DFT results

When CoSe8Zr4 (C2/m, no. 12) is calculated with PET-OMat-S (machine-learned potential), the lowest optical phonon frequency at Γ (imaginary shown as negative) is 81.95 1/cm. When C4H10Br2CuN10 (P-1, no. 2) is calculated with r2SCAN+rVV10, the mean atomic volume is 10.5 A^3/atom. In experiments on C4H10Br2CuN10 (P-1), the volume is 11.06 Å³/atom (295 K, diffraction). We ran r2SCAN+D3(BJ) on C2H8FN4O4P (Cc) (at 1.5 GPa) and found that its mean atomic volume is 8.5 A^3/atom. Measurements on C2H8FN4O4P (Cc) at ambient pressure find a volume of 9.40 Å³/atom (120 K, diffraction). When Cs3RbSe2 (Ibam, no. 72) is calculated with DFT (r2SCAN), the calculated band gap E_g is 2.15 eV.